As measured, Te2O5 (P21) has a volume of 13.85 Å³/atom (diffraction). At the DFT-PBE level, ditellurium pentoxide in P2_1 shows a volume of 15.2 Å³/atom.
According to PBEsol+DMFT at 600 K, TcMnO3 in R3c (double counting: following, kelvin: 600) has a magnetic ions' share of the states at the poorer edge of the gap by DMFT, taken as 0 if there is no gap or a wide band sets it of 66 %.
At the r2SCAN+U level, tetragonal CrRbF3 perovskite in I4/mcm shows a net moment of 0.00 μB/atom.
Experiment gives CrAsO4 (phase not stated) a formation enthalpy of -1062.1 kJ/mol (298.15 K). According to r2SCAN+U, chromium arsenate in Imma has an energy of formation of -1.82 eV/atom.
According to DFT-PBE, samarium oxyiodide in P4/nmm has a volume of 28.2 Å³/atom.
At the DFT-r2SCAN level, Os5Ru2B4 in R-3m shows a computed band gap of 0.00 eV.
At the r2SCAN+rVV10 level, Cs3SeS2 in P2/m shows a volume of 34.9 Å³/atom.
According to DFT-r2SCAN, Ti3VFe5Al in R-3m has a volume of 12.2 Å³/atom.
At the DFT-r2SCAN level, In2Cu3Co in P6_3/mmc shows a shear modulus of 35 GPa and a Young's modulus of 95 GPa.
At the r2SCAN+U level, ordered K0.25Na0.75UO3 in Im-3 shows a shear modulus of 62.6 GPa and a Young's modulus of 157 GPa.
At the DFT-r2SCAN level, CrMnK2F6 in I4/mmm shows an energy of formation of -2.92 eV/atom.
At the DFT-r2SCAN level, Hg2AgTlTe4 in I-42m shows a density of 7.18 g/cm³, an energy above competing phases of 15 meV/atom, a cohesive energy of 2.05 eV/atom and a states at Fermi level of 0.005 per eV per atom.
According to DFT-HSE06, Al9O3N7 in R3m has a computed least direct gap of 2.85 eV.
At the diffusion Monte Carlo on cohesion (with LDA's fixed nodes) level, KAgF6 in R-3 shows a cohesive energy by diffusion Monte Carlo of 2.22 eV per atom.
At the HSEsol level, PbAs2O6 in P-31m shows a volume of 12.4 Å³/atom.
According to DFT-PBE, Ta3Co in I-42m has a density of 15.19 g/cm³, an energy above competing phases of 74 meV/atom, a cohesive energy of 7.47 eV/atom and a states at Fermi level of 0.99 per eV per atom.
According to r2SCAN+U, Cr2Ag3F12 in P-3 has a computed band gap of 0.67 eV.
In the lab, BaLiSb (P63/mmc) shows a volume of 31.22 Å³/atom (293 K, diffraction). According to DFT-r2SCAN, BaLiSb in P6_3/mmc has a volume of 32.1 Å³/atom.
Experiment gives RuP4 (r, CdP4 type, P21/c) a band gap of 0.38 eV (powder, 300 to 500 K, thermal gap, twice the resistivity activation energy, resistivity vs temperature). At the DFT-HSE06 level, ruthenium tetraphosphide in P2_1/c shows a computed band gap of 1.84 eV.
At the r2SCAN+rVV10 level, TlCsO2 in Pbca shows a computed band gap of 1.44 eV.
According to HSEsol, Pt3Rb2Se4 in C2/m has a net moment of 0.00 μB/atom.
At the DFT-r2SCAN level, Bi3Mn4Sb in P6_3/mmc shows a net moment of 1.95 μB/atom.
According to DFT-HSE06, MoTa2O8 in Cm has a computed least direct gap of 2.85 eV.
According to r2SCAN+rVV10, RbK2Br3 in I4/m has a density of 2.81 g/cm³, an energy above competing phases of 46 meV/atom and a cohesive energy of 3.12 eV/atom.